| crystal | space group | system | experiment | theory | remark | top zone-centre optical mode [1/cm] |
|---|---|---|---|---|---|---|
| zinc-blende CdSe | - | P = 3 GPa | CdSe (zincblende, F-43m) at ambient pressure: zone-centre TO phonon 169 cm⁻¹ (300 K) | GGA-PBEsol | without LO-TO splitting | 184 |
| rock-salt TaC | Fm-3m | at 12 GPa | - | LDA | without LO-TO splitting | 602 |
| MgZn2SSe2 | I-4m2 | - | - | GGA-PBEsol | without LO-TO splitting | 340 |
| MgGeN₂ | P3m1 | - | - | PBE+D3 | without LO-TO splitting | 808 |
| zinc-blende BP | F4̄3m | P = 5 GPa | BP (zinc blende, F-43m) at ambient pressure: highest zone-centre phonon 794 cm⁻¹ (300 K, Raman scattering) | GGA-PBEsol | without LO-TO splitting | 833 |
| K2PtBr4 | P4/mmm | -2% biaxial strain in the (001) plane | unstrained K2PtBr4 (P4/mmm): highest zone-centre phonon 232 cm⁻¹ (powder, far-infrared transmission) | GGA-PBEsol | without LO-TO splitting | 239 |
| Zr2Ag | I4/mmm | +0.75% biaxial strain in the (001) plane | - | PET-OMat-S (machine-learned potential) | without LO-TO splitting | 195 |
| TiSiC₂ | R3m | - | - | GGA-PBE | without LO-TO splitting | 742 |
| HfMoC | P3m1 | - | - | GGA-PBEsol | without LO-TO splitting | 632 |
| antifluorite Li₂S | Fm3̄m | - | highest zone-centre phonon 373 cm⁻¹ (powder, Raman spectroscopy) | GGA-PBE | without LO-TO splitting | 372 |
| antifluorite Li₂Te | Fm3̄m | - | - | r²SCAN | without LO-TO splitting | 302 |
| AuCuSn₂ | P3̄m1 | - | - | GGA-PBEsol | without LO-TO splitting | 210 |